DFT results

| Crystal | Space group | System | measured | Functional | Result |
|---|---|---|---|---|---|
| InI3 | P21/c | - | - | r²SCAN | shear elastic modulus 3 GPa; modulus of elasticity in tension 8 GPa |
| ordered In$_{0.5}$Ga$_{12.5}$N$_{2}$ | R-3m | - | - | r²SCAN | shear elastic modulus 39 GPa; modulus of elasticity in tension 100 GPa |
| Cu4SnAs4P6 | R3m | - | - | r²SCAN | E$_{f}$ -0.05 eV per atom |
| AlBeCdCuTe$_{4}$ | I-4 | - | - | first-order quasi-harmonic phonons in HSE06 (with r2SCAN's k-mesh correction) | mean atomic volume at 300 K from the HSE06 hybrid functional with lattice vibrations included 28.13 Å^3/atom; fraction of the positive expansion contribution compensated by NTE modes (mode Grüneisen parameter γ$_{i}$ < 0) at 300 K, calculated with HSE06 6 % |
| WNb$_{3}$(011) | Immm | - | - | r²SCAN | γ$_{surf}$ 2.70 J m-2 |
| cassiterite (tin dioxide) | - | - | - | HSE06 | magnetic moment per atom 0.00 μB/atom |
| ZnTiO3 | R-3c | - | ZnTiO3 (R-3): band gap 3.06 eV | HSE06 | calculated E$_{gap}$ 4.03 eV |
| LiNiRhSb | P4/nmm | - | - | GGA-PBEsol | ρ 8.88 g/cm^3; density of states at the Fermi level 0.56 per eV per atom |
| TaScB$_{4}$(10-13) | P6/mmm | - | - | r²SCAN | electron work function 3.95 eV |
| YCaSbS | R3m | - | - | r2SCAN, with independent particles | extinction coefficient k of the film at 193 nm 1.83; film refractive index at 193 nm 1.97 |
| strontium cadmium oxide (SrCdO2) | I4_1/amd | - | - | r²SCAN | calculated E$_{gap}$ 1.89 eV |
| Zn$_{2}$MgP$_{2}$ | P-3m1 | temperature: 600, bands: hse06, carriers: electrons, doping: 19 | - | strained cells' stresses (r2SCAN) | P-wave modulus M as provided to AMSET 138 GPa |
| Pr$_{2}$K$_{4}$Se$_{3}$S$_{4}$ | P2 | - | - | r2SCAN+rVV10 with independent particles and HSE06's gap | spread of the absorption onset energy E$_{onset}$ between polarisations 0.69 eV; IPA optical dielectric constant 5.21; maximum theoretical power conversion efficiency (PCE) of a solar absorber layer 500 nm thick 19.7 %; linear absorption coefficient at a wavelength of 589 nm 4.90 per μm |
| KHgCl3 | Pnma | gap: G0W0 | - | G0W0@r2SCAN | calculated G0W0 direct quasiparticle gap 4.78 eV |
| HfSiO4 | I41/amd | temperature: 300 | thermal conductivity 11 W/(m K) (polycrystal, 295 K) | Boltzmann equation in r2SCAN | Tr(κ$_{L}$)/3 at 300 K from DFT (r2SCAN) and the Boltzmann transport equation 20.30 W/(m·K); lowest principal lattice thermal conductivity at 300 K from the phonon Boltzmann equation with r2SCAN force constants 19.39 W/(m·K); ratio of maximum to minimum directional lattice thermal conductivity at 300 K from the Boltzmann transport equation with the r2SCAN functional 1.14; mean relative phonon linewidth at 300 K (BTE, r2SCAN) 1.00 %; r2SCAN BTE coherent share of κ$_{lat}$ at 300 K 1.60 % |
| Sn$_{2}$ZnO$_{3}$(100) | Cmc2$_{1}$ | - | - | r²SCAN | γ$_{surf}$ 0.07 J m-2 |
| nitrosonium tetrafluoroborate | Pnma | - | - | BSE on r2SCAN | O K-edge XLD 10.49 Mb; BSE core-exciton binding energy of the first O K-edge peak 7.7 eV |
| WV$_{4}$O$_{9}$ | P-1 | - | - | r2SCAN+U | ρ 5.03 g/cm^3; signed distance to the hull of all other phases (positive above) 91 meV/atom |
| Pd$_{3}$MgO$_{7}$ | R-3 | - | - | r²SCAN | magnetic moment per atom 0.00 μB/atom |
| indium aluminum bismuth antimonide (In2Al3BiSb4) | R3m | - | - | HSE06+D3 | average volume per atom 30.7 Å^3/atom |
| Hf5Ge3N | P63/mcm | (11-22) surface | - | r²SCAN | electron work function 3.79 eV |
| Bi$_{6}$PbO$_{12}$(001) | P-1 | - | - | r²SCAN | ionization potential (IP) 5.17 eV |
| Zn$_{2}$KSb$_{2}$ | I4/mmm | - | - | r²SCAN | shear elastic modulus 13 GPa; modulus of elasticity in tension 34 GPa |
| Sr2ZnAs2 | Ibam | - | - | r2SCAN+rVV10 | magnetic moment per atom 0.00 μB/atom |
| Al$_{3}$Os$_{3}$Ge$_{2}$ | P4/mmm | - | - | r²SCAN | average volume per atom 14.0 Å^3/atom |
| AgLaSe$_{2}$(102) | P2$_{1}$/c | - | - | r²SCAN | γ$_{surf}$ 0.46 J m-2 |
| orthorhombic lanthanum indate | Pnma | wavelength: 193, thickness: 2000, diameter: 50, bias: 3, gap: HSE06, bands: semilocal | - | AMSET (on r2SCAN's bands) | photodiode electron mobility μ$_{n}$ 50.1 cm²/(V s); hole mobility in the photodiode 10.9 cm²/(V s) |
| sodium hydrosulfide | P4/nmm | - | NaSH (II, R-3m): formation enthalpy -236.4 kJ/mol, or -0.8167 eV/atom | vdW-DF-cx | E$_{f}$ -0.67 eV per atom |
| V$_{2}$CoSe$_{4}$ | C2/m | - | - | r²SCAN | average volume per atom 18.9 Å^3/atom |
| Ge2Si2IBr | P3m1 | temperature: 300, bands: hse06, carriers: electrons, doping: 19 | - | AMSET (r2SCAN's bands fitted to HSE06's, with spin-orbit coupling) | POP share of the total electron scattering rate at 300 K (pure crystal) 62 %; polar optical phonon scattering rate of electrons in the pure crystal at 300 K 10.7 per ps; σ (AMSET, n$_{e}$ = 10¹⁹ cm⁻³, T = 300 K) 497 S/cm; n-type Seebeck coefficient S (10¹⁹ cm⁻³, 300 K, AMSET) -197 μV K⁻¹ |
| SrPo$_{2}$O$_{8}$B$_{2}$ | R-3m | - | - | HSE06 | calculated minimum direct energy gap 4.01 eV |
| MnLiN$_{2}$(100) | I-42d | - | - | r²SCAN | γ$_{surf}$ 1.42 J m-2 |